## As₂HgO₇Sr (space group P-1, #2)
HISS results
theoretical widest gap near the Fermi level: 4.161 eV
theoretical gap between filled and empty levels: 4.161 eV

## Cd₈S₆SeTe (space group R3m, #160), neutral Te self-interstitial, cell size N_atoms = 48
hybrid DFT (HSE06) results
theoretical widest gap near the Fermi level: 0.920 eV
theoretical gap between filled and empty levels: 0.920 eV

## HgI₂ (mercuric iodide), Hg-site Al in a sheet, 1 out of 8
hybrid DFT (HSE06) results
theoretical widest gap near the Fermi level: 2.214 eV
theoretical gap between filled and empty levels: 0.000 eV

## lithium zinc gallium selenide (LiZn₂GaSe₄) (space group I-42m, #121)
hybrid DFT (HSE06) results
theoretical widest gap near the Fermi level: 2.698 eV
theoretical gap between filled and empty levels: 2.698 eV

## BrHK₂S (space group P2₁/m, #11)
DFT-LDA results
theoretical widest gap near the Fermi level: 3.089 eV
theoretical gap between filled and empty levels: 3.089 eV

## STe₃Zn₄ (space group R3m, #160), neutral Zn antisite on the Te site (site 3 of 3), cell size N_atoms = 32
hybrid DFT (HSE06) results
remark: doubtful
theoretical widest gap near the Fermi level: 0.672 eV

## Cd₂Mg₂S₃Te (space group R3m, #160), Te-site I, 1 out of 4
r2SCAN+D3(BJ) results
theoretical widest gap near the Fermi level: 1.551 eV
theoretical gap between filled and empty levels: 0.000 eV

## Br₄Rb₂Se (space group I4/mmm, #139)
B3PW91 results
theoretical widest gap near the Fermi level: 3.404 eV
theoretical gap between filled and empty levels: 3.404 eV

## scandium bismuth aluminum oxide (ScBi₂AlO₆) (space group P2₁/c, #14), Bi-site Si, 1 out of 8
hybrid DFT (HSE06) results
theoretical widest gap near the Fermi level: 1.948 eV
theoretical gap between filled and empty levels: 1.510 eV
net spin moment of the cell: 1 μB

## potassium barium cobalt hydride (KBaCoH₆) (space group F-43m, #216), neutral K-site vacancy, cell size N_atoms = 36
DFT (PBEsol) results
theoretical widest gap near the Fermi level: 1.823 eV
theoretical gap between filled and empty levels: 0.000 eV

## Ge₈S₃Se₅ (space group P1, #1), neutral S-site vacancy (site 1 of 2), cell size N_atoms = 32
r2SCAN+rVV10 results
theoretical widest gap near the Fermi level: 0.639 eV
theoretical gap between filled and empty levels: 0.639 eV

## Al₂As₅Ga₄P (space group R3, #146), P-site N, 1 out of 4
DD-RSH-CAM results
theoretical widest gap near the Fermi level: 1.313 eV
theoretical gap between filled and empty levels: 1.313 eV

## Se₄Te₃ (space group C2/m, #12), neutral Te-site vacancy (site 2 of 2), cell size N_atoms = 35
ωB97X results
remark: doubtful
theoretical widest gap near the Fermi level: 3.675 eV
theoretical gap between filled and empty levels: 3.675 eV

## hexagonal potassium bismuthide (space group P6₃/mmc, #194), Bi-site Se, 1 out of 6
hybrid DFT (HSE06) results
theoretical widest gap near the Fermi level: 0.237 eV
theoretical gap between filled and empty levels: 0.000 eV

## copper zinc aluminum sulfide (CuZn₂AlS₄) (space group I-42m, #121), Al-site Ti, 1 out of 5
r2SCAN+rVV10 results
theoretical widest gap near the Fermi level: 0.777 eV
theoretical gap between filled and empty levels: 0.777 eV

## magnesium zinc oxide (MgZn₂O₃) (space group I4/mmm, #139)
DFT (r2SCAN) results
theoretical widest gap near the Fermi level: 2.271 eV
theoretical gap between filled and empty levels: 2.271 eV
measured: MgZn2O3 (alloy, P63mc): band gap = 3.99 eV (film, optical transmission)